## orthorhombic Al3TaTi2 (#47)
HSE12s results
volume: 16 Å³/atom

## hexagonal Se2SnTa (#187)
MACE-MPA-0 (machine-learned potential) results
volume: 24 Å³/atom

## trigonal AgF6GaSn (#149), -1% isotropic strain within the (11-20) plane
r²SCAN results
volume: 15 Å³/atom

## tetragonal CuO2Sr, +1.6% isotropic strain within the (001) plane
PET-OMAD-S (machine-learned potential) results
volume: 13 Å³/atom

## tetragonal AlIn2N3 (#119), +0.75% isotropic strain within the (001) plane
PBEsol results
volume: 14 Å³/atom

## tetragonal RuTi3 (#123)
r²SCAN results
volume: 16 Å³/atom

## orthorhombic CuIn3Ni2 (#65)
r²SCAN+rVV10 results
volume: 17 Å³/atom

## rhombohedral In4P4SeZn (#160)
r²SCAN results
volume: 25 Å³/atom

## alpha-quartz GeO2 (P3121)
PBEsol results
volume: 14 Å³/atom
measured: volume 13.54 Å³/atom (298 K, diffraction)

## tetragonal Cu2O2Sr (#141), +0.5% isotropic strain within the (001) plane
PET-OMAD-S (machine-learned potential) results
volume: 14 Å³/atom

## monoclinic In4S3Se (#8)
HSE06+D3(BJ) results
volume: 26 Å³/atom

## tetragonal BaFMnP (#129)
optPBE-vdW results
volume: 19 Å³/atom
measured: volume 20.75 Å³/atom (293 K, diffraction)

## tetragonal AsCa2LiO (#123)
MACE-MPA-0 (machine-learned potential) results
volume: 18 Å³/atom

## trigonal AsB3PSb (#156), 2 GPa
HSE06 results
volume: 14 Å³/atom

## tetragonal MgTi (#129)
PBEsol results
volume: 19 Å³/atom

## orthorhombic AlGa3NSb3 (#25)
PET-MAD-S 1.6 (machine-learned potential) results
volume: 24 Å³/atom

## orthorhombic Hg4Se3Te (#38)
SevenNet-l3i5+D3(BJ) (machine-learned potential) results
volume: 31 Å³/atom

## NbMn4Mg (F-43m)
r²SCAN results
volume: 17 Å³/atom

## SnAs2S2Te2 (R3m)
r²SCAN+rVV10 results
volume: 25 Å³/atom

## tetragonal magnesium acetylide (#136)
PET-OMat-S (machine-learned potential) results
volume: 13 Å³/atom

## tetragonal AgCl2Na (#115)
PBEsol results
volume: 27 Å³/atom

## OsPdAs (F-43m)
HSE06 results
volume: 16 Å³/atom

## orthorhombic GeO4Sn (#47), ε_[100] = +3%, uniaxial
r²SCAN results
volume: 11 Å³/atom

## LiRuBr4 (I-4)
SevenNet-0 (machine-learned potential) results
volume: 31 Å³/atom

## orthorhombic CuMo2Pt (#25)
EAM (force field) results
volume: 15 Å³/atom

## RuWO5 (Amm2)
r²SCAN results
volume: 13 Å³/atom

## monoclinic As3PSn2Zn2 (#5)
r²SCANh results
volume: 24 Å³/atom

## tetragonal AlBaGa (#129)
PBEsol results
volume: 27 Å³/atom

## B1 strontium sulfide, ε_[111] = +1.6%, uniaxial
AM05 results
volume: 27 Å³/atom
measured: unstrained SrS (Fm-3m): volume 27.27 Å³/atom (diffraction)

## orthorhombic HgMg3Te4 (#65)
r²SCAN results
volume: 27 Å³/atom

## tetragonal AsLiO4Zn (#82)
HSE06 results
volume: 13 Å³/atom

## α-quartz silica, 1.5 GPa
LDA results
volume: 12 Å³/atom
measured: SiO2 (P3221) at ambient pressure: volume 12.54 Å³/atom (diffraction)